Compound & Space group & Theory & Shear modulus [GPa] & Young's modulus [GPa] & measured \\
\hline
Bi$_6$NpO$_{12}$ & R$\bar{3}$ & r²SCAN & 29 & 74 & - \\
Tb3GaO6 & Cmc21 & r²SCAN & 68 & 178 & - \\
beta-PtO$_2$ & Pnnm & r²SCAN & 99 & 261 & - \\
Sr$_2$GdCu$_3$O$_7$ & Pmmm & r²SCAN+U & 57 & 150 & - \\
ordered Mg$_{0.8}$Hg$_{0.2}$S & R3m & r²SCAN+rVV10 & 18 & 50 & - \\
Ba$_3$Co(CN)$_3$ & P6$_3$/m & r²SCAN & 25 & 66 & - \\
MoPd2 & Immm & r²SCAN+rVV10 & 110 & 287 & - \\
Y$_2$SO$_6$ & P2$_1$2$_1$2$_1$ & r²SCAN & 76 & 197 & - \\
Bi$_3$SbS$_6$ & P2$_1$/m & r²SCAN+rVV10 & 12 & 31 & - \\
ScNbRu$_2$ & Fm$\bar{3}$m & r²SCAN & 100 & 257 & - \\
La$_4$Si$_2$I$_3$ & P$\bar{3}$m1 & r²SCAN+rVV10 & 16 & 40 & - \\
CaSnO$_3$ & R$\bar{3}$ & r²SCAN & 61 & 160 & CaSnO3 (Pnma): shear modulus = 88 GPa (powder, ultrasonic interferometry) \\
ThAgSn2 & I4/mmm & r²SCAN+rVV10 & 40 & 104 & - \\
KWSbO$_6$ & Ima2 & r²SCAN+rVV10 & 69 & 170 & - \\
TaRhSi & Pnma & r²SCAN & 132 & 337 & - \\
MnFe$_6$Si & Cmmm & r²SCAN & 70 & 183 & - \\
Ca$_3$Ag$_3$SiP$_2$ & P$\bar{6}$2m & r²SCAN & 42 & 105 & - \\
double perovskite Sr$_2$YTaO$_6$ & - & r²SCAN & 80 & 203 & - \\
Sc$_3$GaO & Pm$\bar{3}$m & r²SCAN+rVV10 & 76 & 187 & - \\
Tc$_3$P & I$\bar{4}$2m & r²SCAN & 99 & 266 & - \\
WTe$_3$O$_{12}$ & P$\bar{1}$ & r²SCAN & 114 & 248 & - \\
Cs2HgAsBr6 & Fm-3m & r²SCAN+rVV10 & 9 & 25 & - \\
Ba$_2$Au$_3$Si & Imm2 & r²SCAN+rVV10 & 22 & 59 & - \\
perovskite BiRhO$_3$ & - & r²SCAN+rVV10 & 70 & 189 & - \\
Hf$_2$In$_4$C$_5$ & R$\bar{3}$m & r²SCAN & 76 & 192 & - \\
YRu2O6 & P-31m & r²SCAN & 66 & 175 & - \\
Hf$_2$SnSb$_3$ & P2$_1$/m & r²SCAN+rVV10 & 61 & 152 & - \\
Lu$_6$PtBi$_2$ & P$\bar{6}$2m & r²SCAN & 37 & 95 & - \\
Cs$_3$Mn$_3$V$_4$O$_{16}$ & P$\bar{1}$ & r²SCAN+U & 21 & 52 & - \\
RbMnTe2 & I-4m2 & r²SCAN & 10 & 26 & - \\
ordered CdTe$_{0.8}$Se$_{0.2}$ & R3m & r²SCAN+rVV10 & 14 & 37 & - \\
HfRuGa & P$\bar{6}$2m & r²SCAN & 58 & 158 & - \\